Experiment gives unstrained C14H12O8S4 (P-1) a volume of 11.43 Å³/atom (100 K, diffraction).
Q: What does rVV10 give for C14H12O8S4 (P-1) (+0.5% uniaxial strain along [001]) (remark: doubtful: the cell isn't fully relaxed)?
A: The volume per atom is 11.0 A^3/atom.

Task: estimate the DFT (PBEsol) result for Cd2SiO4 (I4/mmm) (on the lattice of Ca2SiO4).
Answer: calculated energy gap 0.80 eV

Task: estimate the PET-MAD-S 1.6 (machine-learned potential) result for epsilon1-Cu3Ge (Pmmn) (-1% uniaxial strain along [100]).
Answer: volume per atom 12.3 A^3/atom

Task: estimate the DFT (r2SCAN) result for MoReS3Se (P3m1) (at 4 GPa).
Answer: spin polarization around the Fermi energy 41.62 % and largest on-site spin moment 0.680 Bohr magnetons

Task: estimate the DFT (PBEsol) result for Cr3Ir (Pm-3n) (-1.5% biaxial strain in the (001) plane).
Answer: near-Fermi-level density of states (DOS, window half-width ≈ 0.2 eV) 1.437 states/eV per atom, E(ε) − E(0) 10.56 meV atom⁻¹ and average in-plane stress (σxx + σyy)/2 (tensile > 0) -8.857 GPa

Task: estimate the vdW-DF2 result for ZrNi2Zn3 (P6/mmm).
Answer: calculated energy gap 0.00 eV

Task: estimate the MS-PBEl result for La3Zn2Sn2 (Immm).
Answer: calculated energy gap 0.00 eV

Q: What does MACE-MPA-0 (machine-learned potential) give for DySnO (P4/nmm) (remark: not the ground state)?
A: The bulk modulus is 64 GPa.

Task: estimate the DFT (r2SCAN) result for B11 TiCu (+0.75% shear strain between [001] and [100]).
Answer: calculated energy gap 0.00 eV

Q: What does DFT (LDA) give for TlSe-type InGaSe2 (started as P4/ncc) (remark: doubtful: it includes the strain energy of another functional's geometry)?
A: The total-energy difference E − E_I4/mcm is -42.78 meV atom⁻¹.

Q: What does SevenNet-l3i5 (machine-learned potential) give for Cd5Hg2S7 (R3m)?
A: The volume per atom is 26.5 A^3/atom.

Q: What does DFT (r2SCAN) give for Mn2FeMoO6 (R3) (remark: doubtful: the run may have ended in a false, metastable or unconverged electronic or spin state)?
A: The volume per atom is 10.5 A^3/atom.

Q: What does DFT (PBEsol) give for Mn2Al (I4/mmm)?
A: The lowest zone-center optical phonon frequency (negative if imaginary) is 313.8 cm⁻¹.

Q: What does SOGGA11 give for Hg3ZnS4 (Amm2)?
A: The volume per atom is 26.7 A^3/atom.

Q: What does rev-vdW-DF2 give for NbRu5CoAl5 (I-4m2)?
A: The near-Fermi-level density of states (DOS, window half-width ≈ 0.4 eV) is 0.590 states/eV per atom.

Experiment gives DyAgCu4 (F-43m) a saturation moment per atom of 1.47 μB (AuBe5 type, polycrystal, 4.2 K, extrapolated to infinite field, Faraday magnetization).
Task: estimate the DFT (r2SCAN) result for DyAgCu4 (F-43m).
Answer: net magnetic moment μ 0.82 μB per atom